Computed values

Ta₂W₃Ge₂Si₈ (Fmm2, #42), (001)-plane biaxial strain: +1%; r²SCAN; volume 14.4 Å³ per atom
MgZnO₂ (R3m, #160), (10-10)-plane biaxial strain: -2%; PBE0@PBE; calculated band-gap energy 4.10 eV [experimental value: Mg0.5Zn0.5O (alloy): band gap = 4.5 eV (film)]
YInAl₂N₄ (P2/m, #10); PET-OMAD-S (machine-learned potential); heat of formation -0.97 eV/atom
Al2O2Se (I4/mmm); MACE-MPA-0 (machine-learned potential); heat of formation -1.94 eV/atom
In₂GaAlO₆ (P-6m2, #187), (0001)-plane biaxial strain: -1.5%; PBEsol; εzz (z normal to the (0001) plane) 1.351 %
LaAl₃O₆ (P3m1, #156); MACE-MPA-0 (machine-learned potential); single-crystal elastic constant C11 193.2 GPa; single-crystal elastic constant C12 132.4 GPa; single-crystal elastic constant C13 31.61 GPa; single-crystal elastic constant C33 74.10 GPa; single-crystal elastic constant C44 21.67 GPa
Ge2V3C3Sn2 (P3m1), on the lattice of Ge2Si3C3Sn2; PBE; mean nearest-neighbor separation 2.138 Å; average V-site bond length (first coordination sphere) 2.061 Å
LaScO₃ (lanthanum scandate) (C2/m, #12); SCAN; calculated minimum direct energy gap 4.316 eV [experimental value: LaScO3 (Pnma): band gap = 6.0 eV (onset of optical conductivity)]
Nb₂CSi (Pmmn, #59); PBEsol; electronic DOS in a window of about ±0.2 eV centered on the Fermi energy 0.554 states/eV per atom
simple cubic tin; PBEsol; bulk modulus K 54 GPa [experimental value: Sn (tetragonal, I41/amd): bulk modulus = 55.4 GPa (298 K)]
SrCaCd₄P₄ (C2/m, #12); r²SCAN; volume 23.2 Å³ per atom
SiGe (P6₃/mmc, #194); PBE (remark: doubtful: it includes the strain energy of another functional's geometry); structural energy difference relative to the Cc form 357.9 meV per atom